Simulation summary

Q: What does MACE-MPA-0 (machine-learned potential) give for Ti₂PtNiSi₂ (P2₁/m, monoclinic)?
A: The Voigt–Reuss–Hill shear modulus is 90.73 GPa and the polycrystalline Young's modulus (Hill) is 232.9 GPa.

Experiment gives unstrained MgCO3 (R-3c) a volume of 9.31 Å³/atom (diffraction).
Task: estimate the PBE result for magnesite (magnesium carbonate) (R3̄c, rhombohedral) ((112̄0) in-plane biaxial strain of -1.5%).
Answer: volume 9.4 Å^3/atom

Q: What does PBE give for B2NP (P-4m2) (remark: without LO-TO splitting)?
A: The highest phonon wavenumber at q = 0 (without LO–TO splitting) is 896 cm⁻¹.

Q: What does r2SCAN give for TaNS (C2/m, monoclinic)?
A: The directionally averaged hole effective mass (harmonic mean) is 1.106 mₑ.

Task: estimate the PBE+SOC result for ordered Ga₀.₂₅In₀.₇₅N (P3m1, trigonal).
Answer: volume 15.3 Å^3/atom

Q: What does LDA give for ordered CdSe₀.₅Te₀.₅ (R3m, rhombohedral)?
A: The elastic stiffness coefficient c44 is 13.28 GPa, the Poisson's ratio from the Hill-averaged bulk and shear moduli is 0.360, the longitudinal acoustic velocity (polycrystalline average) is 3.454 km s⁻¹, the speed of sound (shear waves, polycrystal) is 1.617 km s⁻¹ and the θ_D^el is 173.4 K.

Experimentally, TiCu (P4/nmm) at ambient pressure has a volume of 14.22 Å³/atom (diffraction).
Q: What does LDA give for γ-TiCu (P4/nmm) (at 12 GPa)?
A: The volume is 12.5 Å^3/atom.

Q: What does LDA give for ZrPtAs₂Br₂ (Pm, monoclinic) (in the unit cell of ZrPtP₂Br₂) (remark: doubtful)?
A: The electronic density of states near the Fermi level (within about 0.2 eV) is 0.385 states/eV per atom.

Task: estimate the PBEsol result for ordered GaSb₀.₂₅As₀.₇₅ (P4̄3m, cubic).
Answer: ΔH_f -0.24 eV/atom

Q: What does PBE give for Cr₃NiO₆ (R3, rhombohedral) (in the unit cell of Ti₃NiO₆)?
A: The mean nearest-neighbor separation is 1.997 Å and the ⟨d_NN⟩ (Cr site, 6-fold coordination) is 2.022 Å.

When unstrained CdSe (P63mc) is measured, the volume is 28.05 Å³/atom (diffraction).
Task: estimate the r2SCAN result for zinc-blende cadmium selenide (F4̄3m, cubic) (uniaxial strain ε = +3% along [001]).
Answer: volume 28.9 Å^3/atom

Task: estimate the GFN1-xTB (tight binding) result for Cu₃AgBr₄ (P4̄3m, cubic) ((001) in-plane biaxial strain of +2%).
Answer: calculated lowest direct bandgap 2.072 eV

When Si (Fd-3m) is measured, the volume is 20.02 Å³/atom (298 K, diffraction).
Q: What does PBE give for open-framework silicon (Si24)?
A: The volume is 22.0 Å^3/atom.

Q: What does MACE-MPA-0 (machine-learned potential) give for ScSn₂NbO₆ (Amm2, orthorhombic)?
A: The incompressibility is 88 GPa.

Q: What does HSE06 give for Cd₂OS (P3m1, trigonal)?
A: The calculated E_gap is 0.56 eV.

Q: What does PET-OMAD-S (machine-learned potential) give for InGaZnO4 (R3m) (-2% biaxial strain in the (0001) plane)?
A: The E_strained − E_unstrained is 8.359 meV per atom and the mean in-plane stress (negative in compression) is -5.851 GPa.

Task: estimate the PBE result for anatase VO2 (I41/amd) (on the lattice of NbO2).
Answer: largest local magnetic moment (spin contribution) 1.113 Bohr magnetons

Q: What does LAK give for Ta₂VN₃ (P6̄, hexagonal) ((0001) in-plane biaxial strain of -2.25%) (remark: doubtful)?
A: The electronic density of states near the Fermi level (within about 0.2 eV) is 0.149 states/eV per atom.

Task: estimate the PBE+D3(BJ) result for BiTaSe4 (P-6m2).
Answer: lattice parameter a 3.556 Å, cell parameter along the c axis 13.20 Å, mass per unit volume 8.107 g/cm^3, mean nearest-neighbor separation 2.751 Å, smallest first-neighbour distance of selenium 2.628 Å and longest Se bond length in the first coordination shell 2.875 Å

Task: estimate the LDA result for InLiO (P4/mmm, tetragonal) ((001) in-plane biaxial strain of -0.75%).
Answer: electronic density of states near the Fermi level (within about 0.2 eV) 0.141 states/eV per atom, E_strained − E_unstrained 0.764 meV per atom and mean in-plane stress (negative in compression) -1.395 GPa

Q: What does PBEsol0 give for HfZr₂TiO₈ (C222, orthorhombic)?
A: The calculated E_gap is 5.30 eV.

Q: What does PBE give for V₆GaSi (Pm3̄, cubic) ((001) in-plane biaxial strain of +3%)?
A: The mass per unit volume is 6.040 g/cm^3, the mean nearest-neighbor separation is 2.402 Å, the smallest first-neighbour distance of gallium is 2.652 Å, the longest Ga bond length in the first coordination shell is 2.731 Å and the lattice strain Δd/d_0 of the (001) planes is -2.699 %.

Task: estimate the PBEsol result for a sheet of TaSeS (remark: doubtful).
Answer: work function 5.53 eV

Experiment gives HgTe (zinc blende, F-43m) a highest zone-centre phonon of 116 cm⁻¹ (film, 1.5 K, resonant Raman scattering).
Q: What does PW91 give for cinnabar mercury telluride (P3₁21, trigonal) (external pressure of 2 GPa) (remark: without LO-TO splitting)?
A: The highest phonon wavenumber at q = 0 (without LO–TO splitting) is 158 cm⁻¹.

Experimentally, unstrained CuCl (F-43m) has a highest zone-centre phonon of 173 cm⁻¹ (single crystal, 80 K, Raman).
Q: What does PBEsol give for zinc-blende copper(I) chloride (F4̄3m, cubic) (uniaxial strain ε = +1% along [001]) (remark: without LO-TO splitting)?
A: The highest phonon wavenumber at q = 0 (without LO–TO splitting) is 172 cm⁻¹.

As measured, CaS (Fm-3m) has a smallest direct gap of 5.34 eV (NaCl structure, 2 K, at X).
Q: What does HSE06 give for rock-salt calcium sulfide?
A: The calculated lowest direct bandgap is 4.273 eV.

Task: estimate the PET-OMat-S (machine-learned potential) result for In₄GaAlSb₆ (Pm, monoclinic).
Answer: θ_D^el 195.9 K

Task: estimate the LDA result for Ga₂AlAs₃ (P3m1, trigonal).
Answer: volume 22.2 Å^3/atom

Q: What does LDA give for zirconium silicon telluride (ZrSiTe) (P4/nmm, tetragonal) (under biaxial strain of +1% in the (100) plane, other dimensions fixed)?
A: The calculated E_gap is 0.00 eV.

In the lab, Cs2TlGaF6 (Fm-3m) shows a = 9.182 Å (cubic elpasolite).
Q: What does PBE give for Cs₂TlGaF₆ (Fm3̄m, cubic)?
A: The mass per unit volume is 5.315 g/cm^3, the mean nearest-neighbor separation is 2.306 Å, the lattice parameter a is 9.349 Å and the ⟨d_NN⟩ (Tl site, 6-fold coordination) is 2.720 Å.

Task: estimate the r2SCAN result for AuTe₂I (Pmma, orthorhombic) (uniaxial strain ε = -2.4% along [010]) (remark: doubtful).
Answer: electronic density of states near the Fermi level (within about 0.2 eV) 0.080 states/eV per atom

Q: What does PBEsol give for rutile SnO2 (P42/mnm) (+2.4% biaxial strain in the (110) plane, other dimensions held)?
A: The E_strained − E_unstrained is 21.79 meV per atom and the mean in-plane stress (negative in compression) is 11.24 GPa.